At the r2SCAN+rVV10 level, Mg3ZnTe4 (P3m1, No. 156) shows a mass per unit volume of 4.97 g/cm³, an energy above the convex hull of competing phases of 88 meV atom⁻¹ and a cohesive energy (E_coh) of 2.95 eV per atom.

According to r2SCAN+rVV10, Ag3WAsSe3 (R3m, No. 160) has a V/N of 28 Å³/atom.

According to r2SCAN, Sc2MgC (P63/mmc, No. 194) (remark: the magnetic order is undecided) has a highest magnetic moment on any atom of 0.21 Bohr magnetons, a μ_0M_s of 0.04 T, an abs((N_↑ − N_↓)/(N_↑ + N_↓)) at EF of 9 % and an E(lowest non-FM order) − E(FM) of 0.0 meV per magnetic atom.

According to r2SCAN+rVV10, CsAgCdS2 (Cccm, No. 66) has a mass per unit volume of 5.00 g/cm³, an energy above the convex hull of competing phases of -9 meV atom⁻¹ and a cohesive energy (E_coh) of 3.14 eV per atom.

According to r2SCAN+rVV10, RhPd4Ga2Ge (1 1 0) (Pbam, No. 55) has a surface energy γ of 1.6 J m⁻².

According to r2SCAN+rVV10, IrSb2 (P21/c) has a mass per unit volume of 10.90 g/cm³, an energy above the convex hull of competing phases of -87 meV atom⁻¹ and a cohesive energy (E_coh) of 4.83 eV per atom. Experiment gives it a density of 10.98 g/cm³ (300 K).

According to HSE06, MgSnO2(OH)2 (P21/c) has a calculated min. direct gap of 4.76 eV.

At the r2SCAN level, LaAsS (Pnma, No. 62) shows a V/N of 24 Å³/atom.

According to a fit to the RPA's screening (on r2SCAN's bands), Ga2Al4O9 (P-3c1, No. 165) has a reciprocal screening length of 1.49 Å⁻¹.

At the r2SCAN level, Cu6ZnO8 (1 1 1) (Fm-3m, No. 225) shows a surface energy γ of 0.8 J m⁻².

At the r2SCAN level, a dilute Cu impurity in V2CN (P63/mmc, No. 194) shows an enthalpy of dissolution per Cu atom of 2.75 eV, a heat of solution of copper at its solubility limit of 2.75 eV, a volume change per Cu solute atom of 1.0 Å3 and a solution enthalpy difference (at saturation minus from the element) of 0.00 eV.

According to r2SCAN+rVV10, Ta2VO3(AsO4)3 (1 0 -1) (Cc, No. 9) has an EA (semi-local DFT) of 6.81 eV and an ionisation energy I at the semilocal level of 9.06 eV.

According to r2SCAN+rVV10, MgHg10TcSe4S8 (P1, No. 1) has a mass per unit volume of 7.12 g/cm³, an energy above the convex hull of competing phases of 159 meV atom⁻¹, a cohesive energy (E_coh) of 2.40 eV per atom and an electronic density of states at the Fermi level N(EF) of 0.03 per eV per atom.

According to r2SCAN, LaIr2Ge2 (P4/nmm, No. 129) has a calculated energy band gap of 0.0 eV. Experimentally, it has a band gap of 0 eV (a metal, no gap).

At the a search for hops corrected in HSE06 (with a learned potential, which alone relaxed some or all structures) level, spinel ZnGa2O4 (Fd-3m, No. 227) (remark: here with no correction for the supercell's size) shows a V_O hopping barrier E_mig for the easiest percolating pathway at the HSE06 level of 1.26 eV.

At the HSE06+D3 level, Zn4Ga7O4N7HF (Pm, No. 6) shows a V/N of 11 Å³/atom.

At the r2SCAN level, MgTh2O4Se (P4/mmm, No. 123) shows a mass per unit volume of 7.80 g/cm³, an energy above the convex hull of competing phases of 295 meV atom⁻¹ and a cohesive energy (E_coh) of 6.67 eV per atom.

According to G0W0@HSE06, rutile SnO2 (P42/mnm, No. 136) (start: HSE06) has a minimum direct energy gap Eg from HSE06-based G₀W₀ of 3.93 eV and an excess of the smallest direct quasiparticle bandgap over the fundamental one in one-shot GW from HSE06 of 0.00 eV. Measurements on it find a band gap of 3.6 eV (0 K).

According to r2SCAN, VMn8Si2B9 (Cmcm, No. 63) (remark: the magnetic order is undecided) has a highest magnetic moment on any atom of 2.25 Bohr magnetons, a μ_0M_s of 0.96 T and an E(lowest non-FM order) − E(FM) of 1 meV per magnetic atom.

At the r2SCAN level, Pt3Tl (P63/mmc) shows a V/N of 17 Å³/atom.

According to r2SCAN, Fe2RhAu2 (I4/mmm, No. 139) has a ΔHf of 0.0 eV per atom.

According to r2SCAN+rVV10, CsHfTe2 (R-3m) has a bulk modulus B0 of 40 GPa.

At the r2SCAN level, the neutral N vacancy (VN) in Mn4ScN5 (Immm, No. 71) shows a vacancy-induced change in total magnetic moment of 0.17 Bohr magnetons.

According to r2SCAN, with faces that a learned potential relaxed and DFT didn't, VCoSi (Pnma, No. 62) has an E_f (5 nm NP, from slabs relaxed by MLIP, not DFT) of -0.277 eV per atom.